Simulation summary

| Compound | Symmetry | System | Functional | Remark | Result | observed |
|---|---|---|---|---|---|---|
| monoclinic RbMoO3Cl | P2_1/m | on the lattice of RbUO3Cl | DFT-HSE06 | - | calculated minimum direct energy gap 2.431 eV | - |
| β-O | - | -1% biaxial strain in the (0001) plane | HSE06+D3 | - | ρ 1.417 g/cm³; (0001) out-of-plane strain 0.421 % | unstrained O2 (β, R-3m): density 1.495 g/cm³ (crystallographic) |
| 36H-SiC | - | +6.75% shear strain between [0001] and [11-20] | DFT-HSE06 | - | mean nearest-neighbour (NN) spacing 1.864 Å; minimum first-shell distance around C 1.863 Å; first-shell C bond distance (max.) 1.907 Å | - |
| CrZn3 | I4/mmm | spins alternating (001) planes | DFT-PBEsol | - | net magnetization 0.0 Bohr magnetons per atom | - |
| rhombohedral Fe6Si | R-3m | no spin | DFT-r2SCAN | - | DOS within ~0.2 eV of EF 2.446 states/eV per atom; energy difference E − E(FM start) 914.2 meV per Fe atom | - |
| cubic Ti6Ga2O | Fm-3m | - | SG4 | without LO-TO splitting | ω_max(Γ) 517 cm^-1 | - |
| monoclinic RuRhCo4 | C2/m | - | DFT-HSE06 | doubtful: the cells may be in different spin or electronic states, so their differences needn't come from the stated change | net magnetization 1.8 Bohr magnetons per atom | - |
| monoclinic Ba4Sn3Ge9 | Cm | - | HSE03 | - | calculated energy band gap 0.0 eV | - |
| Ag2BiGaS4 | I-42m | on the lattice of Ag2InGaS4 | GW (G₀W₀@r2SCAN) | - | calculated energy band gap 1.3 eV | - |
| TiTaNbMo6 | P312 | +1.5% biaxial strain in the (0001) plane, other dimensions held | DFT-r2SCAN | - | mean nearest-neighbour (NN) spacing 2.759 Å; minimum first-shell distance around Mo 2.743 Å; first-shell Mo bond distance (max.) 2.806 Å | - |
| FeB4 | Pnnm | +1% uniaxial strain along [010] | DFT-r2SCAN | - | DOS within ~0.2 eV of EF 0.342 states/eV per atom; E_strained − E_unstrained 1.511 meV atom⁻¹; longitudinal stress in uniaxial tension (+) or compression (−) 7.122 GPa | - |
| trigonal ScAgSe2 | P3m1 | - | DFT-PBEsol | - | hole conductivity effective mass (directional harmonic mean) 0.306 mₑ; Voigt–Reuss–Hill shear modulus 17.05 GPa; Hill Young's modulus EH 47.19 GPa; stiffness matrix element C11 93.23 GPa; stiffness matrix element C12 46.79 GPa | - |
| trigonal MoCl6 | P-31m | at 2 GPa | r2SCAN+D3(BJ) | doubtful | hole conductivity effective mass (directional harmonic mean) 0.671 mₑ | - |
| Ba10N4SeS3 | P1 | - | SCAN | - | CBM effective mass 0.39 mₑ | - |
| Co5Ge3 | Cmmm | +2.4% biaxial strain in the (010) plane, other dimensions held | DFT-r2SCAN | - | DOS within ~0.2 eV of EF 0.654 states/eV per atom; spin polarization near EF -10.65 %; highest spin moment of any atom 1.325 μB | - |
| monoclinic C5H14ClN3 | P2_1/c | at 8 GPa | optB88-vdW | - | cell volume per atom 7 Å^3/atom | C5H14ClN3 (P21/c) at ambient pressure: volume 8.91 Å³/atom (120 K, diffraction) |